First-principles data

1. AlIn₃NSb₃ [Amm2, no. 38], applied [010]–[001] shear of +3%: PET-OMAD-S (machine-learned potential) energy difference ΔE with respect to the unstrained lattice 1.590 meV atom⁻¹, σ_shear 0.674 GPa
2. CoGa2 [P4/mmm], -1% biaxial strain in the (110) plane: DFT (PBEsol) λ_e-ph 0.350, mean free path l_e of conduction electrons at 300 K 11.98 nm
3. InMgCa [I4/mmm, no. 139]: WC (remark: doubtful: it includes the strain energy of another functional's geometry) heat of formation -0.32 eV per atom
4. InAuPtCa [R3m, no. 160], at the lattice parameters of SrPtAuIn: AM05 calculated band gap E_g 0.00 eV
5. Hf2GaC [R-3m]: PET-OMat-S (machine-learned potential) atomic volume 16.4 Å^3/atom
6. Co₂SiGe₂ [P3̄m1, no. 164], at the lattice parameters of Co₂GaGe₂: DFT (PBEsol) mean density of states in a window of roughly ±0.2 eV centred on E_F 0.565 states/eV per atom
7. Bi₂Sr₃S₄Te₂ [R3̄m, no. 166]: r2SCAN+D3(BJ) conduction-band effective mass 0.22 m0
8. AlSc₂YN₄ [R3̄m, no. 166], external pressure of 9 GPa: DFT-LDA atomic volume 10.5 Å^3/atom
9. Ag₂LaIn [Fm3̄m, no. 225]: WC atomic volume 22.5 Å^3/atom; vs experiment: volume = 22.90 Å³/atom (diffraction)
10. Rb₂TeO₂F₄ [I4/m, no. 87], uniaxially strained by -0.8% along [001]: DFT (r2SCAN) avg. transverse strain ε_T 0.213 %
11. SnSi₅ [P3m1, no. 156], under biaxial strain of +3% in the (0001) plane: SCAN atomic volume 23.2 Å^3/atom
12. BiBa₄Cl₅ [Immm, no. 71]: r2SCAN+D3(BJ)-ATM hole eff. mass (directional harmonic avg.) 0.585 m0
13. rubidium silicide [P3m1, no. 156]: vdW-DF mean density of states in a window of roughly ±0.2 eV centred on E_F 0.391 states/eV per atom
14. In2HfBr2I4 [C2/m]: PET-OMat-S (machine-learned potential) lowest optical phonon frequency at Γ (imaginary shown as negative) 11.52 1/cm
15. MgSc2CSn [P4/mmm]: hybrid DFT (HSE06) compression modulus 100 GPa
16. CrSrF₆ [P312, no. 149]: PET-OMat-S (machine-learned potential) atomic volume 16.4 Å^3/atom; vs experiment: CrSrF6 (R-3m): volume = 12.52 Å³/atom (diffraction)
17. Ti3WNi2 [P4/mmm], on the lattice of Ti3WIr2: hybrid DFT (HSE06) mean density of states in a window of roughly ±0.2 eV centred on E_F 0.801 states/eV per atom
18. RbTl2InBr4 [P2/m]: DFT (r2SCAN) (remark: without LO-TO splitting) top zone-centre optical mode 96 1/cm
19. hexagonal titanium diboride: DFT (r2SCAN) (remark: doubtful: two programs disagree under PBEsol) electrical resistivity at 300 K 6.7 μΩ cm; vs experiment: resistivity = 6.6 μΩ cm (single crystal, 298 K, four-point ac impedance)
20. Al₄PdNiRu₄ [Amm2, no. 38], uniaxially strained by -0.5% along [001]: MACE-MPA-0 (machine-learned potential) energy difference ΔE with respect to the unstrained lattice 0.143 meV atom⁻¹, uniaxial tensile stress (negative in compression) -0.690 GPa
21. Nb2CrRu [Fm-3m]: r2SCAN+rVV10 mean density of states in a window of roughly ±0.2 eV centred on E_F 0.400 states/eV per atom
22. ZnRhPt₂ [Pmm2, no. 25]: rMS-RPBEl mean density of states in a window of roughly ±0.2 eV centred on E_F 1.173 states/eV per atom, Fermi velocity averaged over the Fermi surface 2.708 10⁵ m/s
23. SnGdC [P4/nmm, no. 129]: hybrid DFT (HSE06) (remark: doubtful: it relaxed to a cell whose proportions differ from the given one's by over 8%) heat of formation 0.43 eV per atom
24. Mn [R-3m], +2% biaxial strain in the (0001) plane: PET-OMAD-S (machine-learned potential) atomic volume 10.6 Å^3/atom; vs experiment: unstrained Mn (I-43m): volume = 12.21 Å³/atom (298 K, diffraction)